Calculated properties

monoclinic copper germanium sulphide (space group No. 9)
functional: HSE06 hybrid DFT
theoretical smallest direct band-gap energy Eg,dir: 1.20 eV
measured: band gap 1.59 eV (exciton photoluminescence)

Ba2BeP2 (space group No. 72)
functional: HSE06 hybrid DFT
net spin moment: 0.00 Bohr magnetons per atom

Ti6PdGaN2 (space group No. 225)
functional: r2SCAN meta-GGA
mass per unit volume: 5.95 g/cc
formation energy ΔEcp relative to the most competing phases: 37 meV atom⁻¹
crystal binding energy relative to isolated atoms: 5.57 eV atom⁻¹
total density of states (TDOS) at EF: 0.77 per eV per atom

Ti4SiN2(20-21) (space group No. 194)
functional: r2SCAN meta-GGA
surface formation energy: 1.98 J m-2